Simulation summary

Within PBEsol, face-centered cubic technetium is found to have a bulk modulus of 324 GPa. As measured, Tc (hcp, P63/mmc) has a bulk modulus of 281 GPa (polycrystal, 298 K). Within PBEsol, MoSiC2 in P-4m2, tetragonal is found to have a volume of 11.6 Å³/atom. beryllium (Be) in P63/mmc, hexagonal was studied in LDA, where its density of states within about 0.2 eV of the Fermi level equals 0.050 states/eV per atom. Within PBE0@PBE, hexagonal zinc(II) sulfide (under biaxial strain of -0.75% in the (0001) plane) is found to have a theoretical smallest direct gap of 4.231 eV. Experimentally, unstrained ZnS (2H, P63mc) has a band gap of 3.91 eV (2 K, gap at Gamma). AlBNP in P3m1, trigonal (+1% strain applied along the [11-20] axis) was studied in PBEsol, where its bulk modulus equals 167 GPa. Within PBEsol, low quartz (silicon(IV) oxide) (+1.2% strain applied along the [0001] axis) is found to have a lowest optical phonon at the zone centre (negative if imaginary) of 116.0 cm⁻¹, a mean lattice thermal conductivity at 300 K of 4.648 W/(m K), a lattice thermal conductivity across the c axis at 300 K of 3.752 W/(m K), a lattice thermal conductivity along the c axis at 300 K of 6.440 W/(m K) and a mean lattice thermal conductivity at 300 K with a single isotope of each element of 4.658 W/(m K). In experiments on unstrained SiO2 (low quartz, P3121), the thermal conductivity is 6 W/(m K) (single crystal, in the basal plane, 298 K). In experiments on unstrained SiO2 (quartz, P3121), the thermal conductivity is 7.7 W/(m K) and the thermal conductivity is 12 W/(m K) (along c, normal conditions). BaHg in Pm-3m was studied in PET-OMAD-S (machine-learned potential) (remark: without LO-TO splitting), where its highest zone-center phonon frequency equals 73 cm-1. Within PBEsol, L12 zirconium trialuminide is found to have a volume of 16.9 Å³/atom. In experiments on ZrAl3 (I4/mmm), the volume is 17.26 Å³/atom (diffraction).